Computed values

At the PBE level, Ti₂HfCN₂ (P3m1) (under uniaxial strain of +3% in the [0001] direction) shows a mean transverse strain of -0.699 %.
At the r2SCAN level, a 2D sheet of WS₂ shows a work function of 5.89 eV.
Measurements on Bi2Se3 (R-3m) find a band gap of 0.3 eV (quintuple-layer structure, ARPES). According to PBEsol+D3(BJ), alpha-Bi₂Se₃ (remark: doubtful: the gap is so narrow that the bands may be crossed or inverted) has a calculated smallest direct gap of 0.066 eV.
At the PBE+U level, LiCrSi2O6 (C2/c) (no spin) (remark: doubtful: it includes the strain energy of another functional's geometry) shows an energy relative to the ferromagnetic start of 3478 meV per Cr atom.
At the optB88-vdW level, MgHfO₃ (P4mm) shows a mean electron mass of 0.40 m_e.
According to PBEsol, TaTi₄C₅ (R-3m) (biaxially strained by -1.5% in the (0001) plane) has a volume of 9.9 Å³/atom.
At the MACE-MPA-0 (machine-learned potential) level, Al₁₂P₆BiSb₄As (Cm) shows a volume of 24.4 Å³/atom.
In experiments on MoS2 (P63/mmc), the electron mass is 0.85 m_e (approximate, electron-doped surface layer, density of order 1e13 cm-2, ARPES). According to LDA, rhombohedral MoS₂ (+0.75% shear, axes [0001] and [11-20]) (remark: doubtful: the result may have an error that comes from the set-up or the analysis) has a mean electron mass of 0.58 m_e.
At the SevenNet-l3i5 (machine-learned potential) level, Ti2N2O (Cmc21) shows a volume of 16.8 Å³/atom.
At the PET-OMat-S (machine-learned potential) level, Ir₂PtNi (P3m1) (remark: without LO-TO splitting) shows a top optical phonon of 242 cm-1.
At the PET-OMat-S (machine-learned potential) level, ordered InP₀.₂As₀.₄Sb₀.₄ (R3m) shows a bulk modulus of 43 GPa.
According to LDA, murdochite-type Ni₆MnO₈ (remark: not the ground state) has a density of states within about 0.4 eV of the Fermi level of 1.211 states/eV per atom and a largest spin moment on one atom of 0.010 μB.